WC gives a Zn atom occupying a B lattice site in BAlSb2 [R3m] (1 in 7) a DOS within ~0.4 eV of EF of 0.125 states/eV per atom. PBE gives the monoclinic IrCoSi2 (001) surface [P21] (9.2 Å thick film) a γ_surf of 1.49 J/m^2. PBEsol predicts that orthorhombic ZrNiSi2 [Pmn21] has a cell volume per atom of 14.0 A^3/atom. PET-OMAD-S (machine-learned potential) predicts that orthorhombic LiLaCdP2 [Pmmm] has an E_f of -0.77 eV per atom. PBE predicts that orthorhombic Si2CGe [Pmn21] (remark: doubtful) has a DOS within ~0.4 eV of EF of 0.113 states/eV per atom. LDA predicts that a neutral phosphorus vacancy (V_P) (next to 4 Al) in tetragonal InAlP2 [P-4m2] (supercell size: 32 atoms) (remark: doubtful) has a total spin magnetic moment of the cell of 0.000 Bohr magnetons and a largest single-site spin moment (m_max) of 0.000 Bohr magnetons. LAK gives rhombohedral GaBSb2 [R3m] a DOS within ~0.4 eV of EF of 0.037 states/eV per atom. PBEsol0 gives MnZnS2 [P3m1] (remark: not the ground state) a calculated largest energy gap near the Fermi level of 3.071 eV, a calculated energy gap between occupied and unoccupied states of 3.071 eV and a largest single-site spin moment (m_max) of 4.453 Bohr magnetons. r2SCAN predicts that the hexagonal lanthanum oxide (0001) surface [P-3m1] (18.1 Å thick film) (remark: doubtful: it includes the strain energy of another functional's geometry) has a γ_surf of 0.77 J/m^2. rigid-ion Morse (force field) predicts that monoclinic magnesium metasilicate [C2/m] has a cell volume per atom of 9.5 A^3/atom. As measured, MgSiO3 (Pbca) has a volume of 10.41 Å³/atom (diffraction). PBE predicts that magnesium replacing silver (Mg_Ag) in tetragonal NaAgSc2Te2Se2 [P4/mmm] (1/4 substitution) has a substitution energy E_sub of -1.75 eV. PBE gives a neutral cerium vacancy (V_Ce) in ceria (CeO2) (supercell size: 24 atoms) a total spin magnetic moment of the cell of 4 Bohr magnetons and a largest single-site spin moment (m_max) of 0.357 Bohr magnetons.